[PET-OMAD-S (machine-learned potential)] La4SbP2Se (P2/m): E_f = -1.49 eV per atom
[PET-OMat-S (machine-learned potential)] InCr4NiSe8 (F-43m): E_f = -0.49 eV per atom
[vdW-DF2] Mg2AgBr5 (Cmcm): mean atomic volume = 29.8 A^3/atom
[N12] Co2Ga2Ge (P-3m1), biaxial ε_∥ = -2%, (0001) plane: density of states within about 0.2 eV of the Fermi energy = 0.587 states/eV per atom, E_strained − E_unstrained = 10.51 meV atom⁻¹, average in-plane stress (tensile positive) = -6.269 GPa
[PBEsol] In4BSb5 (R-3m): calculated bandgap energy = 0.00 eV
[HSE06] NbRu4Al3 (P4/mmm): density of states within about 0.4 eV of the Fermi energy = 0.382 states/eV per atom
[r2SCAN] HfVSi (P4/nmm): mean atomic volume = 15.8 A^3/atom
[PBEsol+DMFT] CaMg3La2Ni4 (C222), keeping the CaMg3La2Pt4 lattice: largest screened d-shell local moment in the paramagnetic phase = 0.064 μB, highest instantaneous on-site magnetic moment of the d electrons = 0.955 μB, quasi-particle mass in units of the bare band mass = 1.218
[MACE-MPA-0 (machine-learned potential)] Cd3Hg3Se5Te (C2/m): lowest zone-center optical phonon frequency (negative if imaginary) = 22.49 cm-1
[SevenNet-0 (machine-learned potential)] WAl2Mo2C5 (R3m): E_f = 0.11 eV per atom
[r2SCAN+D3(BJ)] ordered In0.625Ga0.375Se0.875S0.125 (P3m1), at p = 1 GPa: mean atomic volume = 26.4 A^3/atom
[HSE06+D3] germanium tetraiodide (GeI4) (I-42m), at p = 6 GPa: mean atomic volume = 32.2 A^3/atom [experimental value: GeI4 (Pa-3) at ambient pressure: volume 42.02 Å³/atom (diffraction)]
[RPA@r2SCAN] Cl (Cmce): energy per atom referenced to the P21/c structure = -15.39 meV atom⁻¹
[AM05] ordered Cs0.5Rb0.5Br0.5I0.5 (P4/mmm), -1% uniaxial deformation along [100]: ⟨ε_∞⟩ = 2.692, static refractive index n(0) averaged over directions = 1.641
[HSE06+D3(BJ)] C13H10N4Se5 (C2) (remark: doubtful: it includes the strain energy of another functional's geometry): E_f = 0.17 eV per atom
[optB88-vdW] ordered W0.5Mo0.5P1.25As0.75 (Cm): density of states within about 0.4 eV of the Fermi energy = 0.224 states/eV per atom
[r2SCAN+rVV10] C6H3Cl3 (C2/c): mean atomic volume = 14.2 A^3/atom
[PBEsol] Hf2Ti2IrCu (P4/mmm): lowest zone-center optical phonon frequency (negative if imaginary) = 77.72 cm-1
[r2SCAN] Pr2Ti2O5S2 (I4/mmm): largest local spin magnetic moment μ_spin = 1.837 μB
[PET-OMat-S (machine-learned potential)] Mo3Mn5 (P4/mmm): Hill-averaged shear modulus G_H = 58.86 GPa, E_Hill = 158.0 GPa, elastic stiffness constant C11 = 222.5 GPa, elastic stiffness constant C12 = 145.1 GPa, elastic stiffness constant C13 = 126.5 GPa, elastic stiffness constant C33 = 261.2 GPa
[HSE06] CsGeBiI6 (P312): mean atomic volume = 51.9 A^3/atom
[rSCAN] ZnAl4Sb4S (R3m), keeping the ZnAl4As4S lattice: harmonic average of the effective mass of holes over crystal directions = 0.277 m₀
[r2SCAN] Mg5Sc3 (Cmmm): density of states within about 0.2 eV of the Fermi energy = 0.788 states/eV per atom, Hill-averaged shear modulus G_H = 29.81 GPa, E_Hill = 74.26 GPa, polycrystalline Poisson's ratio ν (Hill average) = 0.246, longitudinal acoustic velocity (polycrystalline average) = 6.185 km s⁻¹, S-wave velocity of the polycrystalline material = 3.591 km s⁻¹
[r2SCAN+D3(BJ)] C6H4BrN3 (Fdd2): mean atomic volume = 12.0 A^3/atom